First-principles data

We ran PET-OMat-S (machine-learned potential) on PdZnAl4 (space group I422) ((100) biaxial strain, ε = +2.4%) and found that its volume is 16.6 Å³/atom.
We ran AM05 on Ga2AlP2As (space group P3m1) (external pressure of 2 GPa) and found that its volume is 20.9 Å³/atom.
We ran GGA-PBEsol on Rb8SnGeS8 (space group F-43m) (ε_[001] = +0.5%, uniaxial) and found that its volume is 32.4 Å³/atom.
We ran PET-OMAD-S (machine-learned potential) on PtSi (space group F-43m) and found that its volume is 19.3 Å³/atom. Experimentally, PtSi (Pnma) has a volume of 14.95 Å³/atom (diffraction).
We ran r²SCAN on InH2F (space group P4/mmm) (ε_[001] = +0.75%, uniaxial) and found that its volume is 15.2 Å³/atom.
We ran DFT-LDA on LaCo2B2 (space group I4/mmm) and found that its volume is 12.6 Å³/atom.
We ran DFT-LDA on CdI2-type TiTe2 (ε_[1-100] = -1.2%, uniaxial) and found that its volume is 25.3 Å³/atom. Experiment gives unstrained TiTe2 (P-3m1) a volume of 26.76 Å³/atom (diffraction).
When TiZrGe (space group Cmcm) ((001) biaxial strain, ε = +1.2%) is calculated with GGA-PBEsol, the volume is 18.1 Å³/atom.